According to PBE+U, TmEu2Pt2Ga9 intermetallic (Immm) has an a-axis lattice constant of 4.344 Å, a b-axis lattice constant of 10.04 Å and a unit cell dimension c of 12.71 Å.

At the PBE+D3(BJ) level, the tungsten molybdenum selenide W3MoSe8 (Pmm2) (-1.5% biaxial strain parallel to (010)) shows an a-axis lattice constant of 3.228 Å, a b-axis lattice constant of 12.83 Å, a unit cell dimension c of 5.592 Å, a mass density of 9.171 g/cm3, an average distance from each atom to its closest neighbor of 2.523 Å and a distance from selenium to the closest atom in its first coordination shell of 2.518 Å.

At the r2SCAN level, half-Heusler TiCoSb (F-43m) shows an a-axis lattice constant of 5.853 Å, a mass density of 7.572 g/cm3, an average distance from each atom to its closest neighbor of 2.534 Å, a distance from antimony to the closest atom in its first coordination shell of 2.534 Å and a largest Sb–ligand distance in the first coordination shell of 2.534 Å. Experimentally, it has a = 5.883 Å (C1b half-Heusler, X-ray powder diffraction).

At the PBE+U level, the lithium manganese nickel oxide Li4Mn5Ni3O16 (Cm) shows an a-axis lattice constant of 10.14 Å, a b-axis lattice constant of 5.751 Å, a unit cell dimension c of 9.370 Å and a lattice angle β of the conventional cell of 92.10 degrees.

At the r2SCAN level, CoNiAl2 (P21) (at 9 GPa) shows an a-axis lattice constant of 4.494 Å, a b-axis lattice constant of 4.490 Å, a unit cell dimension c of 4.501 Å, a mass density of 6.274 g/cm3, an average distance from each atom to its closest neighbor of 2.341 Å and a distance from aluminum to the closest atom in its first coordination shell of 2.326 Å.

At the PBE level, the cadmium zinc telluride CdZnTe2 (R3m) (-2.4% biaxial strain parallel to (0001)) shows an a-axis lattice constant of 4.411 Å, a unit cell dimension c of 22.63 Å, a mass density of 5.657 g/cm3, an average distance from each atom to its closest neighbor of 2.706 Å, a distance from cadmium to the closest atom in its first coordination shell of 2.800 Å and a largest Cd–ligand distance in the first coordination shell of 2.844 Å.

At the PBEsol level, SrFe2P4O14 (P-1) (-3% biaxial strain in the (001) plane) (remark: not the ground state) shows an a-axis lattice constant of 4.673 Å, a b-axis lattice constant of 6.932 Å, a unit cell dimension c of 8.068 Å, a mass density of 3.642 g/cm3, an average distance from each atom to its closest neighbor of 1.610 Å and a distance from iron to the closest atom in its first coordination shell of 1.929 Å. Experimentally, SrFe2P4O14 (P-1) has a = 4.795, b = 7.108, c = 7.83 Å (diffraction, on the paper's own axes).

At the PBE level, Si5Ge3 (P-43m) (+2.4% biaxial strain parallel to (111)) shows an a-axis lattice constant of 5.640 Å, a mass density of 3.319 g/cm3, an average distance from each atom to its closest neighbor of 2.413 Å, a distance from germanium to the closest atom in its first coordination shell of 2.424 Å, a largest Ge–ligand distance in the first coordination shell of 2.462 Å and a strain along the (111) plane normal of -0.833 %.

According to PBE, CoPd2Ni3 intermetallic (Amm2) (-2.4% biaxial strain parallel to (001)) has an a-axis lattice constant of 3.662 Å, a b-axis lattice constant of 3.658 Å, a unit cell dimension c of 11.00 Å, a mass density of 10.09 g/cm3, an average distance from each atom to its closest neighbor of 2.494 Å and a distance from palladium to the closest atom in its first coordination shell of 2.588 Å.

At the r2SCAN level, the indium gallium aluminum phosphide InGa3AlP5 (R3m) (+2.25% biaxial strain parallel to (0001)) shows an a-axis lattice constant of 4.007 Å, a unit cell dimension c of 47.70 Å, a mass density of 3.798 g/cm3, an average distance from each atom to its closest neighbor of 2.384 Å, a distance from phosphorus to the closest atom in its first coordination shell of 2.355 Å and a largest P–ligand distance in the first coordination shell of 2.552 Å.

According to PBE+D3(BJ), SiCO4 (Cmmm) (at 8 GPa) has an a-axis lattice constant of 5.850 Å, a b-axis lattice constant of 5.974 Å, a unit cell dimension c of 2.439 Å, a mass density of 4.055 g/cm3, an average distance from each atom to its closest neighbor of 1.633 Å and a distance from oxygen to the closest atom in its first coordination shell of 1.592 Å.

At the PBE+U level, the lithium manganese vanadium fluoride Li2MnVF10 (P-1) shows an a-axis lattice constant of 5.637 Å, a b-axis lattice constant of 5.682 Å and a unit cell dimension c of 7.287 Å.

At the PBE+D3(BJ) level, WMoS3Se (P3m1) (-1.5% biaxial strain parallel to (0001)) shows an a-axis lattice constant of 3.135 Å, a unit cell dimension c of 12.33 Å, a mass density of 7.200 g/cm3, an average distance from each atom to its closest neighbor of 2.417 Å, a distance from selenium to the closest atom in its first coordination shell of 2.518 Å and a largest Se–ligand distance in the first coordination shell of 2.518 Å.

At the PBEsol level, the lithium aluminum tantalum oxide Li4AlTaO6 (Amm2) (+1.5% biaxial strain parallel to (100)) shows an a-axis lattice constant of 3.934 Å, a b-axis lattice constant of 10.48 Å, a unit cell dimension c of 6.269 Å, a mass density of 4.261 g/cm3, an average distance from each atom to its closest neighbor of 1.878 Å and a distance from lithium to the closest atom in its first coordination shell of 1.950 Å.

According to PBE, the gallium aluminum arsenide GaAl2As3 (Cmcm) (at 6 GPa) has an a-axis lattice constant of 4.083 Å, a b-axis lattice constant of 22.68 Å, a unit cell dimension c of 5.459 Å, a mass density of 4.580 g/cm3, an average distance from each atom to its closest neighbor of 2.434 Å and a distance from gallium to the closest atom in its first coordination shell of 2.448 Å.

According to PBEsol, the lithium niobium oxide LiNbO3 (C2/m) (+1.6% [010] uniaxial strain) has an a-axis lattice constant of 4.999 Å, a b-axis lattice constant of 9.778 Å, a unit cell dimension c of 5.046 Å, a mass density of 4.054 g/cm3, an average distance from each atom to its closest neighbor of 1.964 Å and a distance from lithium to the closest atom in its first coordination shell of 2.033 Å. Experimentally, unstrained LiNbO3 (trigonal 3m, R3c) has a density of 4.64 g/cm³ (single crystal).

According to PBE, Mg6As2BiSb (Fmm2) has an a-axis lattice constant of 8.845 Å, a b-axis lattice constant of 9.363 Å, a unit cell dimension c of 13.24 Å, a mass density of 3.794 g/cm3 and an average distance from each atom to its closest neighbor of 2.758 Å.

At the PBE level, MnSb2FeO6 (R3) shows an a-axis lattice constant of 5.639 Å, a unit cell dimension c of 14.32 Å, a mass density of 5.689 g/cm3 and an average distance from each atom to its closest neighbor of 1.955 Å.

According to PBE, SnSi4Ge5 (I-4m2) (-1.5% biaxial strain parallel to (001)) has an a-axis lattice constant of 3.979 Å, a unit cell dimension c of 28.91 Å, a mass density of 4.312 g/cm3, an average distance from each atom to its closest neighbor of 2.441 Å, a distance from tin to the closest atom in its first coordination shell of 2.603 Å and a largest Sn–ligand distance in the first coordination shell of 2.603 Å.

According to PBE, Nb3W4Mo intermetallic (Cmm2) (-1% biaxial strain parallel to (001)) has an a-axis lattice constant of 3.180 Å, a b-axis lattice constant of 4.500 Å, a unit cell dimension c of 18.55 Å, a mass density of 13.89 g/cm3, an average distance from each atom to its closest neighbor of 2.746 Å and a distance from tungsten to the closest atom in its first coordination shell of 2.733 Å.

According to PBEsol, the scandium gallium aluminum oxide Sc2GaAlO6 (R3) has an a-axis lattice constant of 5.103 Å, a unit cell dimension c of 13.74 Å, a mass density of 4.544 g/cm3 and an average distance from each atom to its closest neighbor of 1.945 Å.

According to PBE, TaV4Al3 intermetallic (I4/mcm) has an a-axis lattice constant of 9.905 Å and a unit cell dimension c of 4.920 Å.

According to r2SCAN, Cd3B2Ge3C2 (P-6m2) (at 3 GPa) has an a-axis lattice constant of 3.576 Å, a unit cell dimension c of 13.69 Å, a mass density of 6.580 g/cm3 and an average distance from each atom to its closest neighbor of 2.181 Å.

At the r2SCAN level, Cd4SeTe3 (Pmm2) shows an a-axis lattice constant of 4.568 Å, a b-axis lattice constant of 9.141 Å, a unit cell dimension c of 6.432 Å, a mass density of 5.636 g/cm3, an average distance from each atom to its closest neighbor of 2.753 Å and a distance from tellurium to the closest atom in its first coordination shell of 2.821 Å.

At the PBE+D3(BJ) level, In9Ga3Se6TeS5 (P31m) (-1% biaxial strain parallel to (0001)) shows an a-axis lattice constant of 6.715 Å, a unit cell dimension c of 16.75 Å, a mass density of 5.089 g/cm3, an average distance from each atom to its closest neighbor of 2.558 Å, a distance from tellurium to the closest atom in its first coordination shell of 2.802 Å and a largest Te–ligand distance in the first coordination shell of 2.802 Å.

According to PBE, Ga2SiO5 (Pnma) (-2% biaxial strain parallel to (010)) has an a-axis lattice constant of 7.863 Å, a b-axis lattice constant of 6.066 Å, a unit cell dimension c of 7.649 Å, a mass density of 4.506 g/cm3, an average distance from each atom to its closest neighbor of 1.716 Å and a distance from gallium to the closest atom in its first coordination shell of 1.798 Å.

At the PBEsol level, the manganese sulfide MnS2 (Pnnm) (remark: not the ground state) shows an a-axis lattice constant of 4.626 Å, a b-axis lattice constant of 5.476 Å, a unit cell dimension c of 3.177 Å, a mass density of 4.913 g/cm3, an average distance from each atom to its closest neighbor of 2.206 Å and a min. NN distance for Mn of 2.206 Å. When MnS2 (hauerite, Pa-3) is measured, the density is 3.5 g/cm³.

At the PBEsol level, the iridium silicide IrSi (Pm-3m) (at 1.5 GPa) shows an a-axis lattice constant of 2.974 Å, a mass density of 13.91 g/cm3, an average distance from each atom to its closest neighbor of 2.576 Å and a mean distance d_avg of the 8 nearest atoms from the Ir site of 2.576 Å. Measurements on IrSi (Pnma) at ambient pressure find a density of 13.1 g/cm³.

At the PBE level, Sn3Ge3Si4 (Imm2) (+0.75% biaxial strain parallel to (001)) shows an a-axis lattice constant of 4.173 Å, a b-axis lattice constant of 4.203 Å, a unit cell dimension c of 29.57 Å, a mass density of 4.395 g/cm3, an average distance from each atom to its closest neighbor of 2.520 Å and a distance from germanium to the closest atom in its first coordination shell of 2.478 Å.

At the PBE level, HfCo4Cd8 intermetallic (I4/mmm) shows an a-axis lattice constant of 9.374 Å and a unit cell dimension c of 5.325 Å.

According to LDA, the strontium iron iodide Sr2FeI6 (Fm-3m) (at 6 GPa) has an a-axis lattice constant of 10.01 Å, a mass density of 6.575 g/cm3, an average distance from each atom to its closest neighbor of 2.713 Å, a distance from iodine to the closest atom in its first coordination shell of 2.477 Å, a largest I–ligand distance in the first coordination shell of 2.477 Å and a relative volume change of -11.75 %.

At the PBE level, Ru2PAs (Pmc2_1) shows an a-axis lattice constant of 3.208 Å, a b-axis lattice constant of 6.472 Å, a unit cell dimension c of 5.675 Å, a mass density of 8.684 g/cm3, an average distance from each atom to its closest neighbor of 2.325 Å and a distance from ruthenium to the closest atom in its first coordination shell of 2.258 Å.